| compound | symmetry | system | measured | method | average volume per atom [Å3/atom] |
|---|---|---|---|---|---|
| KFe2OF5 | P4/mmm | - | - | r2SCAN+U | 13.5 |
| monoclinic N2SeS2O2 | C2/c, monoclinic | - | - | r2SCAN+D4 | 17.8 |
| monoclinic Pb5Hg7Pt2Rh4 | Cm, monoclinic | - | - | r2SCAN+rVV10 | 21.1 |
| orthorhombic Ni3Gd2B6 | Cmmm, orthorhombic | - | - | r2SCAN meta-GGA | 10.7 |
| tetragonal SrI2 | I4/m, tetragonal | - | SrI2 (Pbca): volume 41.18 Å³/atom (diffraction) | r2SCAN+rVV10 | 55.2 |
| MgMn3As2 | P-62m | - | - | r2SCAN meta-GGA | 16.3 |
| cubic Th2BaRaO6 | Fm-3m, cubic | - | - | HSE06 hybrid DFT | 19.2 |
| cubic Ni3B2 | Fm-3m, cubic | - | - | r2SCAN meta-GGA | 8.4 |
| ScInS3 | C2/m | - | - | r2SCAN meta-GGA | 22.1 |
| hexagonal AlPtHf | P6_3/mmc, hexagonal | - | - | r2SCAN meta-GGA | 17.0 |
| Mg2SeBr2 | R-3m | - | - | HSE06+D3 | 23.0 |
| hexagonal Ga3ZnIr2Th3 | P-62m, hexagonal | non-spin-polarized | - | r2SCAN meta-GGA | 21.0 |
| orthorhombic AlBa4SbO8 | Cmmm, orthorhombic | - | - | r2SCAN meta-GGA | 15.3 |
| NbO2 | P21/c | - | NbO2 (I41/a): volume 11.72 Å³/atom (diffraction) | r2SCAN meta-GGA | 11.7 |
| triclinic C6H3N2Br5 | P1, triclinic | non-spin-polarized | - | r2SCAN+D4 | 18.6 |
| monoclinic AlCoO3 | P2_1/c, monoclinic | - | - | r2SCAN+U | 8.5 |
| trigonal Al2VO8P | P3_221, trigonal | - | - | r2SCAN+U | 14.0 |
| trigonal Th2GdO5F | P-3m1, trigonal | - | - | r2SCAN meta-GGA | 14.4 |
| tetragonal Ga10FeLa2 | I4/mmm, tetragonal | - | - | r2SCAN meta-GGA | 19.3 |
| orthorhombic Be | Pnma, orthorhombic | - | Be (P63/mmc): volume 8.11 Å³/atom (diffraction) | r2SCAN meta-GGA | 8.0 |
| tetragonal BeCsSbAs | I4/mmm, tetragonal | - | - | DFT (PBE) | 29.9 |
| tetragonal MgTh2H6 | I4/mmm, tetragonal | - | - | r2SCAN+rVV10 | 12.0 |
| monoclinic V3Li5O8 | C2/m, monoclinic | - | - | r2SCAN+U | 8.5 |
| LiCrO2 | I41/amd | - | LiCrO2 (R-3m): volume 8.76 Å³/atom (diffraction) | r2SCAN+U | 8.5 |
| trigonal CuLuTe2 | P3m1, trigonal | - | - | r2SCAN+rVV10 | 26.9 |
| tetragonal Al3RbF10 | P4/mbm, tetragonal | - | - | r2SCAN meta-GGA | 12.3 |
| tetragonal TaBiK2O6 | P4/mbm, tetragonal | - | - | r2SCAN meta-GGA | 13.4 |
| trigonal Pd4Os3Re5 | P3m1, trigonal | non-spin-polarized | - | r2SCAN meta-GGA | 14.6 |
| hexagonal AuCaAs | P6_3/mmc, hexagonal | - | - | DFT (PBE) | 22.9 |
| tetragonal Th3MnSb3N3 | P4/nmm, tetragonal | - | - | r2SCAN meta-GGA | 22.7 |
| monoclinic ZrF4 | P2_1/c, monoclinic | - | ZrF4 (P42/m): volume 12.04 Å³/atom (293 K, diffraction) | r2SCAN0 | 11.8 |
| S4N2 | P42nm | - | - | r2SCAN+D4 | 20.3 |